Computed values

SeS2 (C2) | revPBE+D3(BJ) (remark: doubtful: it relaxed to a cell whose proportions differ from the given one's by over 8%) | mean atomic volume: 21.7 Å³/atom
TaNbO5 (P-1) | MACE-MPA-0 (machine-learned potential) | mean atomic volume: 12.6 Å³/atom
LiGaS2 (lithium thiogallate) (Pna2_1, no. 33) | DFT (PBEsol) | mean atomic volume: 20.2 Å³/atom; vs measured: volume 19.90 Å³/atom (diffraction)
GeSi3 (R3m, no. 160) | PET-MAD-S 1.6 (machine-learned potential) | mean atomic volume: 20.8 Å³/atom
Ga3InN3As (Cm, no. 8) | DFT (PBEsol) | mean atomic volume: 16.5 Å³/atom
AuAsO4 (C2/c, no. 15) | DFT (PBE) | mean atomic volume: 16.6 Å³/atom
ZrSiGeO6 (P2, no. 3) | rigid-ion Morse (force field) | mean atomic volume: 19.0 Å³/atom
Nb4CN4 (I4/m, no. 87) | PET-OMAD-S (machine-learned potential) | mean atomic volume: 11.3 Å³/atom